With r2SCAN meta-GGA, we obtain for Cs3Bi7Se12 (Cm) a volume of 33.9 Å3/atom. As measured, it has a volume of 33.29 Å³/atom (293 K, diffraction).
With HSE06 hybrid DFT, we obtain for Sr2TiO4 (Pbam) a volume of 13.7 Å3/atom. Experimentally, Sr2TiO4 (I4/mmm) has a volume of 13.58 Å³/atom (diffraction).
With r2SCAN0, we obtain for Ba15Hf16SnO48 (#107) a volume of 14.4 Å3/atom.
Calculations on SrZn2P2 (#164) with HSE06+D3 yield a volume of 19.6 Å3/atom.
Calculations on Mg15NbSi16O48 (#8) with r2SCAN meta-GGA yield a volume of 8.5 Å3/atom.
With r2SCAN meta-GGA, we obtain for TiNb4Mo3 (#99) a volume of 16.8 Å3/atom.
Calculations on barium triselenide (#113) with r2SCAN meta-GGA yield a volume of 29.0 Å3/atom. In the lab, BaSe3 (P-421m) shows a volume of 28.15 Å³/atom (diffraction).
Calculations on AgMg15Si16O48 (Cmm2) with HSEsol yield a volume of 8.0 Å3/atom.
Calculations on Co12Pt17 (#217) with r2SCAN meta-GGA yield a volume of 13.7 Å3/atom.
With r2SCAN meta-GGA, we obtain for La2MgSnO6 (#14) a volume of 13.0 Å3/atom.
Calculations on CaCuSi3 (Cmmm) with r2SCAN meta-GGA yield a volume of 17.2 Å3/atom.
With r2SCANh, we obtain for Ca2TiWO6 (#14) a volume of 11.5 Å3/atom.